compound & space group & case & functional & remark & result & measured \\
\hline
ZrV2O7 & Pa-3 & Lu substituting for Zr, 1 in 4 & DFT-HSE06 & doubtful: it includes the strain energy of another functional's geometry & substitution energy 3.3 eV & - \\
TiTa$_2$Ge$_3$Si$_3$ & C2 & (001) surface plane, 13.3 Å thick layer & PET-OMat-S (machine-learned potential) & - & surface energy 1.7 J/m² & - \\
La$_2$PtCuGe$_4$ & C2 & Zr$_\text{La}$ defect (next to 4 Cu, 10 Ge and 1 Pt), 1 of 8 replaced & PET-MAD-S 1.6 (machine-learned potential) & - & substitution energy 2.2 eV & - \\
Cd3Hg2Se2Te3 & Cm & (010) surface, 4.5 Å film & DFT-PBEsol & - & electron affinity 3.8 eV & - \\
TiPtSi & P6$_3$mc & - & DFT-PBEsol & - & density of states within about 0.4 eV of the Fermi level 0.415 states/eV per atom & - \\
MgZn$_2$O$_3$ & Pmn2$_1$ & (010) surface plane, 9.6 Å thick layer & vdW-DF3-opt1 & - & computed smallest direct gap 1.372 eV & MgZn2O3 (alloy, P63mc): band gap = 3.99 eV (film, optical transmission) \\
In$_2$Ga$_3$P$_4$Sb & Cm & Se$_\text{P}$ defect (site 4 of 4), 1 of 12 replaced & GAM & - & substitution energy 0.1 eV & - \\
YNi$_2$Cu$_4$ & - & (101)-oriented film, slab thickness of about 8 Å, indexed in the ordered cell, Cu atoms nearest the surface replaced with Ag & DFT-HSE06 & - & computed band gap 0.0 eV & - \\
Pt$_4$Ni$_5$ & I4/mmm & - & DFT-PBEsol & - & elastic constant C13 204.1 GPa; elastic constant C33 343.5 GPa; elastic constant C44 136.0 GPa; largest spin moment on one atom 0.774 μB; Poisson's ratio (Hill average) 0.325; longitudinal speed of sound in a polycrystal 4.916 km/s & - \\
CrRh$_3$ & - & (100)-oriented film, ~8 Å thick, outermost Cr replaced by Pt & DFT-PBEsol & - & density of states within about 0.2 eV of the Fermi level 1.340 states/eV per atom & - \\
RbSnBi & P6$_3$mc & Al$_\text{Sn}$ defect, 1 of 8 replaced & r²SCAN0 & - & computed widest gap near the Fermi level 0.655 eV; computed gap between filled and empty levels 0.655 eV; net spin moment of the cell 1 μB; largest spin moment on one atom 0.217 μB & - \\
Sc5Si3 & P63/mcm & Ca substituting for Sc (8-fold site), 1 in 30 & DFT (LDA) & - & density of states within about 0.4 eV of the Fermi level 0.699 states/eV per atom & - \\
double perovskite Ba$_2$CaReO$_6$ & Fm$\bar{3}$m & La$_\text{Ba}$ defect, 1 of 8 replaced & DFT-PBEsol & - & density of states within about 0.4 eV of the Fermi level 0.528 states/eV per atom & - \\
Sc$_2$Rh$_4$Cu$_2$B & I4/mmm & Al$_\text{B}$ defect, 1 of 4 replaced & DFT-HSE06 & - & substitution energy 1.5 eV & - \\
LaAuSb & P63/mmc & - & DFT-HSE06 & - & computed gap between filled and empty levels 0.000 eV & - \\
FePtO$_3$ & Cmmm & - & r²SCAN-L & - & computed band gap 0.0 eV & - \\
Hf$_4$NbN$_5$ & I4/m & (001) surface plane, 9.0 Å thick layer & DFT-r2SCAN & - & surface energy 1.7 J/m² & - \\
V3CrAl5 & Imm2 & - & DFT-r2SCAN & doubtful & volume 15 Å³ per atom & - \\
LuZnPO & C2/m & - & DFT-PBEsol & - & volume 15 Å³ per atom & - \\
Mo$_3$VS$_7$Te & Pm & Sb$_\text{S}$ defect (site 7 of 7), 1 of 14 replaced & r²SCAN+D3(BJ) & - & lattice constant a 5.546 Å; lattice constant b 3.216 Å; lattice constant c 12.75 Å; mean distance from the doped site to its 3 nearest neighbours 2.775 Å; change in volume per atom 2.350 % & - \\
Au$_4$In$_2$SnSb & I4/mmm & Ga$_\text{Sn}$ defect, 1 of 4 replaced & MACE-MPA-0 (machine-learned potential) & - & substitution energy 0.1 eV & - \\
In$_4$Sb$_3$Se & I$\bar{4}$2m & neutral In$_\text{Se}$ defect, supercell size: 32 atoms, reference: pure elements & DFT-HSE06 & doubtful: it includes the strain energy of another functional's geometry & formation energy 0.1 eV & - \\
MgCd$_4$Se$_2$Te$_3$ & Cm & - & AM05 & - & computed widest gap near the Fermi level 0.376 eV; computed gap between filled and empty levels 0.376 eV & - \\
Ti4SnTe8 & F-43m & - & SevenNet-l3i5 (machine-learned potential) & - & formation energy -0.6 eV per atom & - \\
LaZn$_5$Ga$_2$ & Immm & Al$_\text{Ga}$ defect, 1 of 8 replaced & DFT-r2SCAN & - & substitution energy 0.3 eV & - \\
chalcopyrite AgInSe2 & I-42d & Tl substituting for In, 1 in 8 & DFT-r2SCAN & - & substitution energy 1.2 eV & - \\
HfZr$_2$ & P6/mmm & neutral V$_\text{Zr}$ defect, Zr-rich case, periodic cell with 36 atoms & DFT-HSE06 & doubtful: it includes the strain energy of another functional's geometry & formation energy 2.4 eV & - \\
LaFeCN & P4/nmm & Co$_\text{Fe}$ defect, 1 of 8 replaced & DFT-PBEsol & - & density of states within about 0.4 eV of the Fermi level 0.368 states/eV per atom & - \\
FeIr$_2$Ni$_8$ & C2/m & (100) surface plane, 12.3 Å thick layer & DFT-HSE06 & - & largest spin moment on one atom 3.430 μB & - \\
CdSnWO6 & P42nm & (100) surface, 7.3 Å film & HISS & - & computed smallest direct gap 4.593 eV & - \\
UTcC$_2$ & Pnma & (001) surface plane, 11.0 Å thick layer & DFT-r2SCAN & - & surface energy 2.7 J/m² & - \\
BaAl$_2$Sn$_2$ & I4/mmm & neutral V$_\text{Al}$ defect, supercell size: 25 atoms & DFT-PBEsol & - & density of states within about 0.4 eV of the Fermi level 0.429 states/eV per atom & - \\